DFT results

Compound, Space group, System, Functional, Remark, Result, experimental value
B2NP, R3m, -, GGA-PBEsol, -, ΔE_f -0.35 eV/atom, -
perovskite CdCsF3, -, "point defect Rb_Cs, 1 in 8", LDA, -, calculated width of the largest electronic gap close to E_F 3.060 eV; calculated gap between the highest occupied and lowest unoccupied levels 3.060 eV, -
MoS8SnTiW, P-1, -, GFN1-xTB (tight binding), -, average volume per atom 18.9 Å3/atom, -
TaPbSe2, P-6m2, "(11-20) surface, 5.1 Å film", GGA-PBE, doubtful: it includes the strain energy of another functional's geometry, γ_surf 0.83 J/m^2, -
CaZrO3, Imma, -, PBE+U, -, electron band mass 0.69 m₀, -
FeNi3PtY, P-6m2, -, GGA-PBEsol, -, mean density of states in a window of roughly ±0.4 eV centred on E_F 1.098 states/eV per atom; spin polarization P close to the Fermi level -44.27 %; maximum atom-resolved spin moment 2.627 Bohr magnetons, -
AlGa2O6Sc, R3, -, GGA-PBEsol, -, hole effective mass (harmonic mean over directions) 2.063 m₀; energy relative to the composition-weighted average of Sc3AlO6 and Ga3AlO6 in their R3 forms 15.81 meV per atom, -
CdGa2GeN4, I-4, "point defect Ag_Cd, under +1.5% of biaxial strain in the (001) plane, 1 in 4", LDA, -, calculated width of the largest electronic gap close to E_F 0.581 eV; calculated gap between the highest occupied and lowest unoccupied levels 0.000 eV, -
GePd2Si, Pmn2_1, -, PET-OMAD-S (machine-learned potential), without LO-TO splitting, highest phonon wavenumber at q = 0 (without LO–TO splitting) 361 cm-1, -
PtNiGeSi, Pmn21, "(100) surface, 5.3 Å film", SevenNet-0 (machine-learned potential), -, γ_surf 1.02 J/m^2, -
PtZnZr4, C2/m, "(100) surface, 10.9 Å film", GGA-PBEsol, -, mean density of states in a window of roughly ±0.2 eV centred on E_F 1.183 states/eV per atom, -
CaGeLi2O4, I-42m, -, MACE-MPA-0 (machine-learned potential), -, average volume per atom 11.4 Å3/atom, volume = 10.89 Å³/atom (diffraction)